Calculated properties

Crystal & Symmetry & Method & Remark & Top optical phonon [cm⁻¹] & experiment \\
\hline
CaNb$_2$O$_6$ (calcium metaniobate) & C2/m, no. 12 & DFT-PBEsol & without LO-TO splitting & 847 & CaNb2O6 (Pbcn): highest zone-centre phonon 904 cm⁻¹ (powder, FT-Raman at room temperature) \\
VW$_8$Mo$_4$ intermetallic & R-3m, no. 166 & PET-OMat-S (machine-learned potential) & without LO-TO splitting & 275 & - \\
Ti6CoCu5 & Cmm2 & MACE-MPA-0 (machine-learned potential) & without LO-TO splitting & 289 & - \\
IrCo$_2$Ag intermetallic & R-3m, no. 166 & DFT (r2SCAN) & without LO-TO splitting & 267 & - \\
Nb$_3$V$_5$ intermetallic & Cmmm, no. 65 & DFT-PBEsol & without LO-TO splitting & 248 & - \\
calcium lead telluride CaPb$_2$Te$_3$ & P-3m1, no. 164 & DFT-PBEsol & without LO-TO splitting & 180 & - \\
Nb3WMo8 & Immm & MACE-MPA-0 (machine-learned potential) & without LO-TO splitting & 248 & - \\
TiVW & P4/nmm & PET-OMAD-S (machine-learned potential) & without LO-TO splitting & 271 & - \\
Th$_2$NSbO & I-4m2, no. 119 & MACE-MPA-0 (machine-learned potential) & without LO-TO splitting & 424 & - \\
Rh$_3$Ga intermetallic & Pm-3m, no. 221 & DFT-PBEsol & without LO-TO splitting & 231 & - \\
magnesium cadmium mercury sulfide MgCdHgS$_3$ & Imm2, no. 44 & DFT-PBEsol & without LO-TO splitting & 345 & - \\
InAl2P2Sb & Imm2 & DFT-PBEsol & without LO-TO splitting & 400 & - \\